{"formula": "tetragonal ScAsTe", "sg": "P4/nmm", "xc": "r2SCAN meta-GGA", "magnetic moment [Bohr magnetons per atom]": 0.0}
{"formula": "tetragonal Cu2PS4", "sg": "I-4", "xc": "r2SCAN meta-GGA", "shear modulus μ [GPa]": 26, "Young's modulus of elasticity [GPa]": 68}
{"formula": "orthorhombic KP5", "sg": "Pnma", "xc": "r2SCAN meta-GGA", "enthalpy of formation [eV per atom]": -0.3}
{"formula": "orthorhombic Hf3C2O (011)", "sg": "Immm", "xc": "r2SCAN meta-GGA", "work function φ [eV]": 3.2}
{"formula": "Zr4C2O", "sg": "C2/m", "xc": "r2SCAN meta-GGA", "bulk elastic modulus [GPa]": 175}
{"formula": "AgNiF5", "sg": "C2/c", "xc": "r²SCAN+U", "remark": "without scattering by spins", "BTE-calculated LTC along the a axis at 300 K using r2SCAN+U [W m-1 K-1]": 2.26, "κ_lat,b (300 K, BTE, r²SCAN+U) [W m-1 K-1]": 2.65, "c-axis lattice thermal conductivity at 300 K from the Boltzmann transport equation with r2SCAN+U [W m-1 K-1]": 2.21, "lattice thermal conductivity along the most conductive direction at 300 K (BTE, r2SCAN+U) [W m-1 K-1]": 2.65, "r2SCAN+U BTE mean phonon thermal conductivity at 300 K neglecting phonon-isotope scattering [W m-1 K-1]": 2.22}
{"formula": "pyrite-type palladium diantimonide", "measured": "volume 22.51 Å³/atom (diffraction)", "xc": "r2SCAN meta-GGA", "volume [A^3/atom]": 23}
{"formula": "monoclinic NaCu3Al9", "sg": "C2/m", "xc": "r2SCAN meta-GGA", "computed bandgap [eV]": 0.0}
{"formula": "tetragonal IrAl5", "sg": "I4/mcm", "xc": "r2SCAN meta-GGA", "enthalpy of formation [eV per atom]": -0.5}
{"formula": "orthorhombic bismuth orthotantalate", "measured": "BiTaO4 (P-1): band gap 3.06 eV (powder, UV-vis diffuse reflectance)", "xc": "DD-RSH-CAM with spin-orbit coupling", "computed bandgap [eV]": 5.0}
{"formula": "monoclinic TiSn9O20", "sg": "C2/m", "xc": "Boltzmann equation in r²SCAN", "max-to-min anisotropy ratio of the phonon thermal conductivity at 300 K from r²SCAN BTE calculations": 1.40, "minimum over directions of the lattice thermal conductivity κl at 300 K from r2SCAN Boltzmann transport [W m-1 K-1]": 20.02, "mean phonon Γ/ω at 300 K (r2SCAN BTE) [%]": 0.97, "directionally averaged lattice thermal conductivity κL at 300 K from the r2SCAN phonon BTE [W m-1 K-1]": 23.84, "average lattice thermal conductivity at 300 K for a grain size of 20 nm (r2SCAN) [W m-1 K-1]": 7.26}
{"formula": "orthorhombic Sr2Ga2O5", "sg": "Pbca", "xc": "r²SCANh", "enthalpy of formation [eV per atom]": -2.6}
{"formula": "CsRb(SH)2", "sg": "I4/m", "xc": "r²SCAN+rVV10", "computed bandgap [eV]": 4.0}
{"formula": "hexagonal Ho2Ni12Ge7", "sg": "P-6", "xc": "r2SCAN meta-GGA", "volume [A^3/atom]": 13}
{"formula": "orthorhombic barium monouranate (BaUO4)", "sg": "Pbcm", "xc": "r2SCAN meta-GGA", "magnetic moment [Bohr magnetons per atom]": 0.0}
{"formula": "monoclinic Ca2MnTiO6", "sg": "P21/c", "xc": "r²SCAN+U", "ρ [g/cm³]": 4.31, "ΔE vs. competing phases [meV atom⁻¹]": 12}
{"formula": "monoclinic CeS2Br2", "sg": "C2/m", "xc": "r²SCAN+rVV10", "enthalpy of formation [eV per atom]": -1.5}
{"formula": "tetragonal MgRhBi", "sg": "P42/mnm", "xc": "r²SCAN+rVV10", "computed bandgap [eV]": 0.0}
{"formula": "monoclinic Na2ZnGeO4 (010)", "sg": "Pc", "xc": "r²SCAN+rVV10", "surface energy γ [J/m^2]": 0.7}
{"formula": "La5AlTe4", "sg": "I4/m", "case": "(001) surface", "xc": "r2SCAN meta-GGA", "surface energy γ [J/m^2]": 0.5}
{"formula": "orthorhombic Cu2SiS3", "sg": "Cmc21", "xc": "MPB, on r²SCAN with the gap of HSE06", "minimum pitch between two waveguides at 1310 nm [nm]": 1218}
{"formula": "RbPbAsO4", "sg": "Pnma", "xc": "r²SCAN+rVV10", "ρ [g/cm³]": 6.08, "ΔE vs. competing phases [meV atom⁻¹]": -22, "atomization energy per atom [eV per atom]": 4.31}
{"formula": "Sc3SiSe2", "sg": "C2/c", "xc": "phonons alone in PBEsol, at 300 K", "electronic mean free path ℓ at T = 300 K [nm]": 10.3}
{"formula": "olivine-type CaCoGeO4", "xc": "r²SCAN+U with the gap of HSE06, with independent particles", "optical constant k of the film at 193 nm": 0.33, "Re(ñ) of the film at 193 nm": 2.17}